DFT results

When TiMo3S6Te2 [P3m1] is calculated with rVV10, the volume is 20.7 Å³ per atom.

We ran MACE-MPA-0 (machine-learned potential) on cubic Mo6RuCu [Pm-3, cubic] and found that its volume is 15.1 Å³ per atom.

When tetragonal TlO [I4/mmm, tetragonal] is calculated with PET-OMAD-S (machine-learned potential), the volume is 20.0 Å³ per atom.

We ran vdW-DF-C09 on monoclinic SrSb2O4 [C2/m, monoclinic] (remark: doubtful: it relaxed to a cell whose proportions differ from the given one's by over 8%) and found that its volume is 17.1 Å³ per atom.

When cubic TiCuCoAl [F-43m, cubic] is calculated with HSE06 (remark: doubtful: a missing or small moment may come from starting with too little spin, or none), the volume is 12.7 Å³ per atom.

When orthorhombic Cu2SiS3 [Cmc21, orthorhombic] ((001)-plane biaxial strain: -1%) is calculated with PBEsol, the volume is 16.8 Å³ per atom.

When SrPd7 [Fm-3m] is calculated with SevenNet-l3i5 (machine-learned potential), the volume is 17.0 Å³ per atom.

We ran r2SCAN on InGa2P3 [Cmc21] and found that its volume is 22.0 Å³ per atom.

We ran PBEsol on orthorhombic Cu6Ag2Ge [Imm2, orthorhombic] and found that its volume is 13.0 Å³ per atom.

When TiNbSe4 [P2/m] is calculated with r2SCAN+D3(BJ), the volume is 21.8 Å³ per atom.

We ran TPSS on rhombohedral Sr2AsBr [R-3m, rhombohedral] ((0001)-plane biaxial strain: +3.6%) and found that its volume is 35.1 Å³ per atom.

We ran r2SCAN on A15 elemental iron [Pm-3n, cubic] ((001)-plane biaxial strain: +1.2%) and found that its volume is 12.2 Å³ per atom. As measured, unstrained Fe (Im-3m) has a volume of 11.78 Å³/atom (298 K, diffraction).

When tetragonal NaBa4CuC2O10 [I-42m, tetragonal] (under 12 GPa pressure) is calculated with HSE06, the volume is 12.9 Å³ per atom.

We ran HSEsol on Si5C [P3m1] (at 6 GPa) and found that its volume is 15.7 Å³ per atom.

When rhombohedral MgCdSSe [R3m, rhombohedral] ((0001)-plane biaxial strain: -1.5%) is calculated with r2SCAN, the volume is 25.2 Å³ per atom.

We ran SevenNet-l3i5 (machine-learned potential) on tetragonal Rh2AgIn3 [P4/mmm, tetragonal] and found that its volume is 18.5 Å³ per atom.

When rhombohedral MgZn3STe3 [R3m, rhombohedral] is calculated with PBEsol, the volume is 26.6 Å³ per atom.

When rhombohedral InGa2B2P5 [R3m, rhombohedral] is calculated with r2SCAN, the volume is 17.7 Å³ per atom.

We ran PET-OMAD-S (machine-learned potential) on InYTe2 [Cm] and found that its volume is 32.6 Å³ per atom.

When tetragonal ordered CdSe0.5Te0.5 [I-42d, tetragonal] is calculated with MS1, the volume is 32.0 Å³ per atom.

We ran HSE06 on trigonal In4N2PSb [P3m1, trigonal] and found that its volume is 21.9 Å³ per atom.

We ran BEEF-vdW on tetragonal Ti3W5 [I-4m2, tetragonal] and found that its volume is 16.1 Å³ per atom.

We ran HSE06 on hexagonal BaZnGe [P63/mmc, hexagonal] ((0001)-plane biaxial strain: +0.8%) and found that its volume is 28.3 Å³ per atom. Measurements on unstrained BaZnGe (P63/mmc) find a volume of 27.68 Å³/atom (diffraction).

When hexagonal Ni2InSb [P-6m2, hexagonal] is calculated with HSE06, the volume is 17.0 Å³ per atom.

We ran r2SCAN on tetragonal ordered Sc0.75Al0.25N [I4/mmm, tetragonal] and found that its volume is 10.8 Å³ per atom.

When Ag3AsSe4 [P-43m] (-2.4% biaxial strain in the (111) plane) is calculated with PET-OMAD-S (machine-learned potential), the volume is 24.7 Å³ per atom.

We ran PET-OMat-S (machine-learned potential) on eta-Ti3N2 [R-3m, rhombohedral] and found that its volume is 11.3 Å³ per atom.

We ran GFN1-xTB (tight binding) on rhombohedral Pb6CdSTe6 [R3m, rhombohedral] and found that its volume is 28.9 Å³ per atom.

When VZrCN [R3m] is calculated with MS1, the volume is 10.6 Å³ per atom.

When orthorhombic TiVB4 [Immm, orthorhombic] is calculated with r2SCAN, the volume is 8.1 Å³ per atom.

We ran PBEsol on triclinic AgZnInTe3 [P1, triclinic] and found that its volume is 31.2 Å³ per atom.

When hexagonal RbAlPH [P63mc, hexagonal] ((0001)-plane biaxial strain: -1.5%) is calculated with LDA, the volume is 20.2 Å³ per atom.